Calculated properties

Mg2EuAs2 (space group P-3m1, no. 164), -0.5% biaxial strain in the (0001) plane
functional: DFT-PBEsol
cell parameter a: 4.340 angstrom
unit-cell parameter c: 7.122 angstrom
D<sub>calc</sub>: 5.009 g/cm3
average nearest-neighbor distance: 2.726 angstrom
shortest bond length from As to its first coordination sphere: 2.639 angstrom
longest As–X distance (X = first-shell neighbor): 2.728 angstrom
experiment: unstrained Mg2EuAs2 (P-3m1): a = 4.393, c = 7.321 Å (X-ray diffraction)

tetragonal LaIr<sub>2</sub>B<sub>2</sub>N (space group I4/mmm, tetragonal), under uniaxial strain of +0.8% in the [001] direction
functional: DFT-r2SCAN
volume per atom: 12.8 A^3/atom